{"formula": "cubic Rb3Bi", "sg": "Fm-3m, cubic", "xc": "r²SCAN", "volume [Å³/atom]": 45.6}
{"formula": "HfZr3S8", "sg": "R-3m, rhombohedral", "xc": "MACE-MPA-0 (machine-learned potential)", "elastic constant C44 [GPa]": 28.54, "ν_H": 0.217, "longitudinal acoustic velocity (polycrystalline average) [km/s]": 5.518, "transverse elastic wave velocity in the polycrystal [km/s]": 3.316, "Θ_D (elastic) [K]": 413.2}
{"formula": "BaSrTi2O6", "sg": "Amm2", "case": "+4.5% biaxial strain in the (001) plane", "xc": "PET-OMat-S (machine-learned potential)", "volume [Å³/atom]": 13.9}
{"formula": "In2AlP2As", "sg": "Imm2, orthorhombic", "xc": "PBE+D3(BJ)", "remark": "doubtful: it includes the strain energy of another functional's geometry", "E_form [eV/atom]": -0.31}
{"formula": "PtSn4", "sg": "Ccce, orthorhombic", "case": "(001)-plane biaxial strain: -2.4%", "xc": "r²SCAN", "lattice constant a [Å]": 6.314, "unit cell dimension b [Å]": 11.25, "c [Å]": 6.543, "ρ_calc [g/cc]": 9.574, "average nearest-neighbor distance [Å]": 2.779, "distance from tin to the closest atom in its first coordination shell [Å]": 2.779, "measured": "PtSn4 (Ccce): a = 6.419 Å (298 K, Bond X-ray diffractometry, on the paper's own axes)"}
{"formula": "hexagonal GeSb4Te7", "sg": "P-3m1, trigonal", "xc": "HSE06@PBE", "remark": "doubtful: the step to a band edge, which was taken from another method's bands, may not hold here", "calculated smallest valence-to-conduction band gap at the same k-point [eV]": 0.256}
{"formula": "AgCuSnSe3", "sg": "Cm, monoclinic", "case": "uniaxial [100] strain of -0.75%", "xc": "LDA", "DOS near E_F (about ±0.2 eV) [states/eV per atom]": 0.098}
{"formula": "Pb2TiSnO6", "sg": "Pmm2", "case": "at 6 GPa", "xc": "PW91", "calculated smallest valence-to-conduction band gap at the same k-point [eV]": 2.459}
{"formula": "Ba3MgNb2O9", "sg": "P-3m1, trigonal", "case": "uniaxial [0001] strain of -1.2%", "xc": "r²SCAN", "calculated energy gap [eV]": 3.23}
{"formula": "HfBiCl", "case": "sheet, +1% biaxial strain in its plane", "xc": "GGA-PBE", "lowest q = 0 optical phonon frequency ν_opt (minus sign if imaginary) [cm⁻¹]": 35.32}
{"formula": "rock-salt CsCl", "xc": "PET-MAD-S 1.6 (machine-learned potential)", "volume [Å³/atom]": 42.7, "measured": "volume = 43.24 Å³/atom (diffraction)"}
{"formula": "Ti4CN3", "sg": "R-3m, rhombohedral", "xc": "GGA-PBEsol", "lattice constant a [Å]": 2.990, "c [Å]": 29.31, "ρ_calc [g/cc]": 5.391, "average nearest-neighbor distance [Å]": 2.108, "distance from titanium to the closest atom in its first coordination shell [Å]": 2.104, "maximum first-shell bond length around titanium [Å]": 2.134}
{"formula": "BaSrTiZrO6", "sg": "Pmmm, orthorhombic", "xc": "GGA-PBEsol", "m_e* [mₑ]": 0.59}
{"formula": "Na6Ti2VF18", "sg": "P-3m1, trigonal", "xc": "PBE+U", "lattice constant a [Å]": 9.694, "c [Å]": 4.699}
{"formula": "CsGeBrCl2", "sg": "P4/mmm, tetragonal", "xc": "GGA-PBE", "orientationally averaged effective hole mass (harmonic average) [mₑ]": 0.096}
{"formula": "SrSi2", "sg": "P4_132, cubic", "xc": "r²SCAN", "volume [Å³/atom]": 23.3, "measured": "volume = 23.04 Å³/atom (diffraction)"}
{"formula": "PdMoS4", "sg": "Imma, orthorhombic", "xc": "GGA-PBE", "remark": "doubtful: it includes the strain energy of another functional's geometry", "E_form [eV/atom]": -0.28}
{"formula": "GeBi2Te4", "case": "sheet", "xc": "HSE", "calculated smallest valence-to-conduction band gap at the same k-point [eV]": 0.900}
{"formula": "cubic BaTiO3", "case": "under +1.5% shear between [110] and [001]", "xc": "GGA-PBE", "stress in shear [GPa]": 1.787}
{"formula": "GeSiO4", "sg": "Cmmm", "case": "on the lattice of SnSiO4", "xc": "HSE06@PBE", "calculated smallest valence-to-conduction band gap at the same k-point [eV]": 2.889}
{"formula": "NbW2Ta", "sg": "P2/m", "case": "-0.8% biaxial strain in the (001) plane", "xc": "r²SCAN", "DOS near E_F (about ±0.2 eV) [states/eV per atom]": 0.706, "average Fermi velocity [10⁵ m/s]": 5.668, "average in-plane stress (σ_xx + σ_yy)/2 (tensile > 0) [GPa]": -2.041}
{"formula": "VGeSi", "sg": "Fdd2, orthorhombic", "xc": "SevenNet-l3i5 (machine-learned potential)", "polycrystalline shear modulus in the Voigt-Reuss-Hill approximation [GPa]": 76.97, "Hill-averaged Young's modulus [GPa]": 200.5, "ν_H": 0.303, "longitudinal acoustic velocity (polycrystalline average) [km/s]": 6.683, "transverse elastic wave velocity in the polycrystal [km/s]": 3.555, "Θ_D (elastic) [K]": 493.3}
{"formula": "merenskyite (PdTe2)", "case": "under +2.25% shear between [1-100] and [0001]", "xc": "GGA-PBEsol", "DOS near E_F (about ±0.2 eV) [states/eV per atom]": 0.484, "E_strained − E_unstrained [meV per atom]": 0.724, "stress in shear [GPa]": 0.523}
{"formula": "Sr2ZrTiO6", "sg": "Fm-3m, cubic", "case": "-3% [001] uniaxial strain, lateral dimensions fixed", "xc": "MACE-MPA-0 (machine-learned potential)", "E_strained − E_unstrained [meV per atom]": 12.82, "uniaxial tensile stress (negative in compression) [GPa]": -10.77}